Simulation summary

Sr2O5S (space group #12) by r2SCAN0 => theoretical VBM–CBM gap 5.66 eV
Cu5Ge (space group #155) by r2SCAN => theoretical VBM–CBM gap 0.00 eV
Na2Se2O7 (space group #2) by DD-r2SCANH with spin-orbit coupling => theoretical VBM–CBM gap 7.73 eV
GaMgAgTe3 (space group #20) by HSE06 => theoretical VBM–CBM gap 1.72 eV
Be3Co2 (space group #63) by r2SCAN => theoretical VBM–CBM gap 0.00 eV
Al2MgGeN4 (space group #31) by evGW0 => theoretical VBM–CBM gap 5.67 eV
AlZnSbTe (space group #156) by HSE06 => theoretical VBM–CBM gap 1.49 eV
SnCu2Rb2Te4 (space group #42) by HSE06 => theoretical VBM–CBM gap 0.96 eV
Ba3P6O6N8 (space group #147) by HSE06 => theoretical VBM–CBM gap 6.02 eV
K2CuNbSe4 (space group Fddd) by HSE06 => theoretical VBM–CBM gap 2.53 eV
La3SbTe3 (space group #11) by r2SCAN+rVV10 => theoretical VBM–CBM gap 0.19 eV
SnTe (space group Pnma) by HSE06 => theoretical VBM–CBM gap 0.27 eV [lab value: SnTe (NaCl type, Fm-3m): band gap = 0.18 eV (at L)]
PdHo2BaO5 (space group #127) by HSE06 (remark: 4f levels left out) => theoretical VBM–CBM gap 3.86 eV
Lu4Ba3O9 (space group #146) by DD-RSH-CAM with spin-orbit coupling => theoretical VBM–CBM gap 6.26 eV [lab value: band gap = 5.64 eV (powder, diffuse reflectance)]
TaNb2VTe8 (space group P-3m1) by r2SCAN => theoretical VBM–CBM gap 0.00 eV
TaMgLaCaO6 (space group #4) by r2SCANh => theoretical VBM–CBM gap 5.79 eV
BiAl2Se4 (space group P4/nnc) by HSE06+D3 => theoretical VBM–CBM gap 3.00 eV
KZrSnF7 (space group Pmna), start: r²SCAN by GW (G₀W₀@r2SCAN) => theoretical VBM–CBM gap 7.36 eV
Hf7ZrO16 (space group I-4m2) by r2SCAN+rVV10 => theoretical VBM–CBM gap 5.08 eV
ilmenite SnZnO3 by HSE06 => theoretical VBM–CBM gap 3.36 eV [lab value: optical gap = 3.7 eV (at an unstated temperature, by optical absorption)]
Sn2Mg3O7 (space group #36) by r2SCANh => theoretical VBM–CBM gap 4.24 eV
SnTl2Te5 (space group #140) by r2SCAN+rVV10 => theoretical VBM–CBM gap 0.00 eV [lab value: SnTl2Te5 (phase not stated): band gap = 0.25 eV (Seebeck curve shape)]
SnCdSbP (space group #24) by HSE06 => theoretical VBM–CBM gap 0.32 eV
ZnCu2SiTeS3 (space group #8) by DD-r2SCANH with spin-orbit coupling => theoretical VBM–CBM gap 2.01 eV